GeHfO4 (P-6m2)
functional: HSE06@PBE
calculated VBM–CBM gap: 6.2 eV

Ca3ZrHf2O9 (P4/mmm, tetragonal)
functional: vdW-DF
calculated VBM–CBM gap: 3.5 eV

ordered InSe0.125S0.125Te0.75 (Cmm2, orthorhombic), +3% uniaxial strain along [001], other dimensions held
functional: PBE0
calculated VBM–CBM gap: 1.3 eV

ordered GaP0.5As0.5 (R3m, rhombohedral), on the lattice of In2PAs
functional: HSEsol
calculated VBM–CBM gap: 0.0 eV
measured: unstrained GaP0.5As0.5 (alloy, F-43m): band gap = 2.05 eV

InGaO3 (R32), -1.5% biaxial strain in the (10-10) plane
functional: DFT-PBEsol
calculated VBM–CBM gap: 1.7 eV
measured: unstrained InGaO3 (β-Ga2O3 type, C2/m): band gap = 3.3 eV (approximate)

TlSe-type KInS2, on the lattice of TlInS2
functional: DFT-PBEsol
calculated VBM–CBM gap: 2.2 eV

LiAlPCl (P6_3mc, hexagonal)
functional: DFT-PBE
calculated VBM–CBM gap: 0.0 eV

Ti3Ta3Ru4Cu2 (P-3m1)
functional: r2SCAN+rVV10
calculated VBM–CBM gap: 0.0 eV

Bi3V3N8 (Pm), +2.4% uniaxial strain along [100], other dimensions held
functional: DFT-PBE
calculated VBM–CBM gap: 0.8 eV

GeSi2O6 (C222, orthorhombic), at 6 GPa
functional: DFT-PBEsol
calculated VBM–CBM gap: 4.8 eV

ScAlAs2 (R-3m, rhombohedral)
functional: rSCAN
calculated VBM–CBM gap: 0.0 eV

PtNiSi (F-43m), -3% biaxial strain in the (110) plane
functional: DFT-PBEsol
calculated VBM–CBM gap: 0.0 eV
measured: unstrained PtNiSi (P-62m): band gap = 0 eV (metallic, no gap)